Calculated properties

## NaAlGe (P4/nmm)
vdW-DF2 results
atomic volume: 22.8 Å3/atom
measured: volume = 21.46 Å³/atom (diffraction)

## monoclinic Cu2O(SO4) (C2/m)
vdW-DF2 results
atomic volume: 13.0 Å3/atom
measured: volume = 11.94 Å³/atom (diffraction)

## V (Im-3m)
RPBE results
atomic volume: 13.8 Å3/atom
measured: volume = 13.86 Å³/atom (diffraction)

## NaInSe2 (R-3m)
PBEsol results
atomic volume: 23.8 Å3/atom
measured: volume = 23.79 Å³/atom (diffraction)

## rock-salt TmAs (Fm-3m)
r2SCAN+rVV10 results
atomic volume: 23.1 Å3/atom
measured: volume = 23.28 Å³/atom (diffraction)

## Ca5(PO4)3F (P63/m)
PBEsol results
atomic volume: 12.3 Å3/atom
measured: volume = 12.47 Å³/atom (diffraction)

## orthorhombic Sr2SnSe5 (P2_12_12)
r2SCAN+D4 results
atomic volume: 27.4 Å3/atom
measured: volume = 26.99 Å³/atom (293 K, diffraction)

## C14 HfAl2 (P63/mmc)
PET-MAD (a learned potential that was trained on r2SCAN), at its own relaxed structure and not DFT's results
atomic volume: 17.0 Å3/atom